Simulation summary

According to r2SCAN, MgSc2Pd4Sn in R-3m has an electronic density of states near the Fermi level (within about 0.2 eV) of 0.370 states/eV per atom.
At the PBEsol level, CuTiGe (copper titanium germanide) in I4/mmm, #139 shows a formation energy per atom of -0.52 eV atom⁻¹.
At the r²SCAN+SOC level, a neutral calcium vacancy in CaPdIn₅ intermetallic in P4/mmm, #123 (28-atom supercell) (remark: doubtful) shows an electronic density of states near the Fermi level (within about 0.4 eV) of 0.348 states/eV per atom.
According to PBEsol, CsLiZrF₆ (cesium lithium zirconium fluoride) in P312, #149 has an elastic-constant Debye temperature T_D of 215.3 K.
At the HSE06 level, CuHgInTe₃ (copper mercury indium telluride) in Cm, #8 shows a theoretical band gap of 0.53 eV.
At the r²SCAN+SOC level, the (110) facet of Zr₄Zn₃Al intermetallic in P4/mmm, #123 (8.6 Å thin film) shows an electronic density of states near the Fermi level (within about 0.2 eV) of 0.887 states/eV per atom.
According to r2SCAN, a neutral As vacancy (8-fold site) in NpAs2 in P4/nmm (24-atom cell, As-rich) (remark: doubtful: it includes the strain energy of another functional's geometry) has a formation energy of 1.08 eV.
According to r2SCAN, GeSi₂C₃ in Cm, #8 has a unit-cell parameter a of 10.47 Å, a lattice parameter b of 3.137 Å, a c-axis lattice parameter of 4.576 Å, a density ρ of 4.028 g/cm³, an average nearest-neighbour interatomic distance of 1.772 Å and an average nearest-neighbor distance around Si (CN = 2) of 1.916 Å.
At the PBEsol level, neutral indium on the aluminum site (site 3 of 6) in InAl₆P₄As₃ in R3m, #160 (relative to the pure elements, supercell of 42 atoms) (remark: doubtful: it relaxed to a cell whose proportions differ from the given one's by over 8%) shows a formation energy of 0.60 eV.
According to rSCAN, a tin-for-gallium substitution (next to 3 As and 1 P) in Ga₃Al₃P₂As₄ in Pmm2, #25 (1-in-6 replacement) has a theoretical largest energy gap near the Fermi level of 1.348 eV and a theoretical gap between the highest occupied and lowest unoccupied levels of 0.000 eV.
At the r2SCAN level, Nb substituting for Ag (site 1 of 2) in 4H-Ag in P63/mmc (1 in 36) shows a unit-cell parameter a of 2.910 Å, a c-axis lattice parameter of 9.459 Å, a ⟨d⟩ from the doped site to its 12 NNs of 2.896 Å and a volume change per atom of 0.127 %.
At the r2SCAN level, a neutral arsenic vacancy (site 3 of 5) in InAl₇P₃As₅ in Cm, #8 (48-atom supercell) shows an average outward breathing displacement of the defect's nearest neighbours of -0.218 Å and a greatest distance moved by any host atom of 0.539 Å.
According to PBEsol, HfZr3Pt4Al2Bi2 in C2 has a volume of 21.0 A^3/atom.
Experiment gives undoped Si (Ia-3) a band gap of 0.03 eV (far-infrared transmission). At the M06-SX level, a germanium substitutional in silicon-III (1-in-64 replacement) (remark: doubtful) shows a theoretical largest energy gap near the Fermi level of 0.210 eV and a theoretical gap between the highest occupied and lowest unoccupied levels of 0.210 eV.
According to r²SCAN+D3(BJ), a sheet of RaGa2Br6 in R3 (1 layer) has a CBM effective mass of 1.13 m_0.
According to HSE06, Ba₂SrIn₂As₄ (barium strontium indium arsenide) in C2/m, #12 has a theoretical band gap of 0.81 eV.
At the PBEsol level, Ti substituting for Sc (site 3 of 3) in MgSc5Zn4 in P4/mmm (1 in 20) shows an electronic density of states near the Fermi level (within about 0.4 eV) of 0.900 states/eV per atom, an electron spin polarization in an energy window around E_F of 0.56 % and a largest single-site spin moment (m_max) of 0.777 Bohr magnetons.
At the r2SCAN level, a hafnium-for-zirconium substitution in Zr₂AgS₄ (zirconium silver sulfide) in I4₁/amd, #141 (1-in-8 replacement) shows an electronic density of states near the Fermi level (within about 0.4 eV) of 0.386 states/eV per atom.
According to r²SCAN+D3(BJ), the (110) facet of MgRh₂Si (magnesium rhodium silicide) in Fm3̄m, #225 (8.4 Å thin film) has an electron work function of 4.38 eV.
At the optB88-vdW level, a bismuth-for-silicon substitution in Co₂PdSi₂ (cobalt palladium silicide) in P4/mbm, #127 (1-in-12 replacement) (remark: doubtful: it includes the strain energy of another functional's geometry) shows a substitutional energy of 3.39 eV.
At the SOGGA level, CsRbNa₂Zn₂S₄ in C2, #5 shows a formation energy per atom of -0.99 eV atom⁻¹.
According to r²SCAN+SOC, a neutral Hg-on-S antisite in CdHgSTe in I212121 (32-atom cell, from the pure elements) (remark: doubtful: it includes the strain energy of another functional's geometry) has a formation energy of 2.10 eV.
According to r2SCAN, the (010) facet of HfVO₄ (hafnium vanadium oxide) in P2₁/c, #14 (7.7 Å thin film) has an ionization potential of 5.40 eV.
According to vdW-DF2, a neutral Mg vacancy in Ba3Mg2In7 in C2/m (36-atom cell, from the pure elements) (remark: doubtful: it includes the strain energy of another functional's geometry) has a formation energy of -0.13 eV.